Simulation summary

Rb4AgH5 in R-3m, No. 166 by r²SCAN (remark: without LO-TO splitting) => highest zone-center phonon frequency 845 cm-1
In3P2As in C2/m by GGA-PBEsol (remark: without LO-TO splitting) => highest zone-center phonon frequency 439 cm-1
Mo2Ag2Cu in I4mm, No. 107, +1.6% [001] uniaxial strain by GGA-PBEsol (remark: without LO-TO splitting) => highest zone-center phonon frequency 221 cm-1
V2MoCu in Fm-3m, No. 225 by r²SCAN (remark: without LO-TO splitting) => highest zone-center phonon frequency 259 cm-1
LiCu2Si in Fm-3m, No. 225, external pressure of 5 GPa by LDA (remark: without LO-TO splitting) => highest zone-center phonon frequency 481 cm-1
Ba3Mg4O7 in Immm by GGA-PBEsol (remark: without LO-TO splitting) => highest zone-center phonon frequency 615 cm-1
HfNi4Au in F-43m by PET-OMat-S (machine-learned potential) (remark: without LO-TO splitting) => highest zone-center phonon frequency 368 cm-1
Gd3RbK2S6 in C2/m, No. 12 by HSE (remark: without LO-TO splitting) => highest zone-center phonon frequency 267 cm-1
NiTa7 in P4/mmm, No. 123, constrained to the TiTa7 lattice by PET-OMat-S (machine-learned potential) (remark: without LO-TO splitting) => highest zone-center phonon frequency 161 cm-1
L21 TiFe2Ga by GGA-PBEsol (remark: without LO-TO splitting) => highest zone-center phonon frequency 285 cm-1
calcium thioaluminate (CaAl2S4) in I422, No. 97 by HISS (remark: without LO-TO splitting) => highest zone-center phonon frequency 535 cm-1
rock-salt scandium monoselenide, (110) biaxial strain, ε = -0.75% by GGA-PBEsol (remark: without LO-TO splitting) => highest zone-center phonon frequency 259 cm-1
ordered MgS0.5Se0.25Te0.25 in Amm2, No. 38 by GGA-PBEsol (remark: without LO-TO splitting) => highest zone-center phonon frequency 332 cm-1
WSSe in R3m, +1.5% biaxial strain in the (0001) plane by BEEF-vdW (remark: without LO-TO splitting) => highest zone-center phonon frequency 397 cm-1; vs experimental value: WSSe (Janus 2H-type monolayer, P3m1): highest zone-centre phonon 423 cm⁻¹ (monolayer, 10 K, Raman)
Na2InNbO4 in I-42m, No. 121 by GAM (remark: doubtful: it relaxed to a cell whose proportions differ from the given one's by over 8%; without LO-TO splitting) => highest zone-center phonon frequency 762 cm-1
ordered LaIn0.5Ga1.5Al2 in Amm2, No. 38, +1.6% [001] uniaxial strain by GGA-PBEsol (remark: without LO-TO splitting) => highest zone-center phonon frequency 291 cm-1